Computed values

We ran HSE on AgCd2GaO4 (space group I-42m) and found that its calculated minimum direct energy gap is 1.26 eV, its calculated E_gap with SO coupling is 1.06 eV and its calculated Eg^dir (with SOC) is 1.23 eV.

When ZnHSe (space group C2/m) is calculated with HSE, the calculated minimum direct energy gap is 3.03 eV, the calculated E_gap with SO coupling is 2.89 eV and the calculated Eg^dir (with SOC) is 2.89 eV.

When BaTi4O9 (space group Pmmn) is calculated with HSE, the calculated minimum direct energy gap is 4.68 eV and the calculated E_gap with SO coupling is 4.43 eV. Measurements on it find a band gap of 3.7 eV.

We ran GW (G0W0 from r2SCAN) on α-YSF (space group P4/nmm) and found that its calculated minimum direct energy gap is 2.95 eV, its quasi-particle pole strength at the valence band top is 0.79, its quasiparticle weight at the conduction band minimum is 0.82, its calculated E_gap with SO coupling is 2.91 eV and its calculated Eg^dir (with SOC) is 2.91 eV.

We ran HSE on C12H12AgN3O5 (space group P-1) and found that its calculated minimum direct energy gap is 3.46 eV and its calculated E_gap with SO coupling is 3.40 eV.

We ran HSE on Li2Cd3(SeO3)4 (space group P-1) and found that its calculated minimum direct energy gap is 5.23 eV and its calculated E_gap with SO coupling is 5.03 eV. When it is measured, the band gap is 4.88 eV (powder, UV-vis diffuse reflectance).

We ran r2SCAN+U+rVV10 on NaMnGe2Cl8 (space group P-1) and found that its calculated minimum direct energy gap is 0.65 eV.

When BiBrCl2 (space group Cm) is calculated with r2SCAN+rVV10, the calculated minimum direct energy gap is 3.40 eV and the calculated E_gap with SO coupling is 2.39 eV.

We ran HSE on Cs2K3PuO6 (space group C2/m) and found that its calculated minimum direct energy gap is 3.49 eV.

We ran HSE on Ba2BiInO6 (space group Pn-3) and found that its calculated minimum direct energy gap is 1.12 eV, its calculated E_gap with SO coupling is 1.12 eV and its calculated Eg^dir (with SOC) is 1.12 eV.

When Sc3Au3Sb4 (space group I-43d) is calculated with HSE, the calculated minimum direct energy gap is 1.05 eV, the calculated E_gap with SO coupling is 0.77 eV and the calculated Eg^dir (with SOC) is 0.93 eV.

We ran r²SCAN on BaNbF7 (space group Pa-3) and found that its calculated minimum direct energy gap is 5.63 eV.

We ran HSE on Na2LaInCl6 (space group R3) and found that its calculated minimum direct energy gap is 4.58 eV and its calculated E_gap with SO coupling is 4.49 eV.

When InAsO4 (space group I41/a) is calculated with HSE, the calculated minimum direct energy gap is 3.45 eV and the calculated E_gap with SO coupling is 3.43 eV.

When Ba6Mo3O14 (space group P3) is calculated with HSE, the calculated minimum direct energy gap is 1.40 eV.

When Cs3KCd2Pb2 (space group Pm) is calculated with HSE, the calculated minimum direct energy gap is 0.63 eV, the calculated E_gap with SO coupling is 0.43 eV and the calculated Eg^dir (with SOC) is 0.66 eV.

When PaNbO5 (space group P2221) is calculated with r²SCAN, the calculated minimum direct energy gap is 2.84 eV and the calculated E_gap with SO coupling is 2.79 eV.

When CoScTe (space group F-43m) is calculated with HSE, the calculated minimum direct energy gap is 1.71 eV, the calculated E_gap with SO coupling is 1.25 eV and the calculated Eg^dir (with SOC) is 1.58 eV.

When Y2CSe (space group P63/mmc) is calculated with HSE, the calculated minimum direct energy gap is 1.01 eV and the calculated E_gap with SO coupling is 0.43 eV.

We ran HSE on Bi4Cu3V2O14 (space group P-1) and found that its calculated minimum direct energy gap is 3.63 eV and its calculated E_gap with SO coupling is 3.52 eV.

When Tm2O2Se (space group P-3m1) is calculated with r²SCAN (remark: 4f levels left out), the calculated minimum direct energy gap is 2.67 eV.

We ran r²SCAN on GdNpO5 (space group C2/c) and found that its calculated minimum direct energy gap is 1.33 eV and its calculated E_gap with SO coupling is 1.00 eV.

When Li6OCl4 (space group R-3c) is calculated with HSE, the calculated minimum direct energy gap is 5.78 eV and the calculated E_gap with SO coupling is 5.76 eV.

When TlTbTe2 (space group R-3m) is calculated with HSE (remark: 4f levels left out), the calculated minimum direct energy gap is 1.89 eV, the calculated E_gap with SO coupling is 0.82 eV and the calculated Eg^dir (with SOC) is 1.70 eV.

We ran HSE on C16H14F2O3S (space group P1) and found that its calculated minimum direct energy gap is 4.00 eV and its calculated E_gap with SO coupling is 3.97 eV.

When SrPbMn2Cl8 (space group I-4m2) is calculated with HSE, the calculated minimum direct energy gap is 4.74 eV and the calculated E_gap with SO coupling is 3.88 eV.

When CsRbBi2O4 (space group C2) is calculated with HSE, the calculated minimum direct energy gap is 3.26 eV, the calculated E_gap with SO coupling is 3.18 eV and the calculated Eg^dir (with SOC) is 3.18 eV.

When KYSiSe4 (space group P21) is calculated with HSE, the calculated minimum direct energy gap is 3.19 eV and the calculated E_gap with SO coupling is 3.04 eV.

When C12H18BrNO3 (space group P21) is calculated with HSE, the calculated minimum direct energy gap is 4.65 eV and the calculated E_gap with SO coupling is 4.41 eV.

When C4H12ClP (space group P63mc) is calculated with HSE, the calculated minimum direct energy gap is 6.25 eV and the calculated E_gap with SO coupling is 6.19 eV.

We ran HSE on C28H16Cu2F8N2O10 (space group P-1) and found that its calculated minimum direct energy gap is 4.24 eV.

When CaZrN2 (space group R-3m) is calculated with GW (G0W0 from r2SCAN), the calculated minimum direct energy gap is 2.18 eV, the quasi-particle pole strength at the valence band top is 0.75, the quasiparticle weight at the conduction band minimum is 0.80, the calculated E_gap with SO coupling is 1.47 eV and the calculated Eg^dir (with SOC) is 2.16 eV.